First-principles data

HSE predicts that the (11-20) surface of CdHg2S3 (P3m1) (8.5 Å film) has an electron affinity of 4.60 eV. LDA gives a nanosheet of orthorhombic boron nitride (BN) (Fmm2) (N = 2 layers) an electron affinity of 2.10 eV. Experiment gives BN (cubic, F-43m) an electron affinity of -0.3 eV. GGA-PBEsol gives a (110) slab of tetragonal tin(IV) selenide (SnSe2) (I-42d) (film thickness 10.2 Å) an electron affinity of 4.82 eV. In the lab, SnSe2 (P-3m1) shows an electron affinity of 5.18 eV (n-type). PBE+D3(BJ) gives a nanosheet of monoclinic HfZrS4 (P21/m) (layer number N = 1) an electron affinity of 5.24 eV. PBE+D3 gives a (10-10) slab of wurtzite zinc sulphide (P63mc) (film thickness 6.6 Å) an electron affinity of 3.48 eV. In the lab, ZnS (cubic, F-43m) shows an electron affinity of 3.9 eV (298 K). r²SCAN predicts that a (001) slab of rock salt aluminum nitride (film thickness 12.2 Å) has an electron affinity of 1.08 eV. As measured, AlN (phase not stated) has an electron affinity of 1.9 eV (clean surface, approximate). r²SCAN predicts that a (11-20) slab of trigonal MgZnO2 (P3m1) (film thickness 4.9 Å) has an electron affinity of 3.18 eV. GGA-PBEsol gives a (010) slab of monoclinic In2SbAs (Cm) (film thickness 20.1 Å) an electron affinity of 4.35 eV. GGA-PBEsol gives the (100) surface of RbGeCl3 (P21/m) (10.9 Å film) an electron affinity of 2.18 eV. HSE predicts that a (001) slab of rock salt rubidium chloride (Fm-3m) (film thickness 16.4 Å) has an electron affinity of 0.93 eV. As measured, RbCl (Fm-3m) has an electron affinity of 0.5 eV (film, photoelectric yield with synchrotron radiation). r2SCAN+rVV10 gives a sheet of 1T-HfS2 (P-3m1) (1 layer) an electron affinity of 5.08 eV. GGA-PBEsol gives a (010) slab of orthorhombic KNa2Cl3 (Immm) (film thickness 11.8 Å) an electron affinity of 1.49 eV.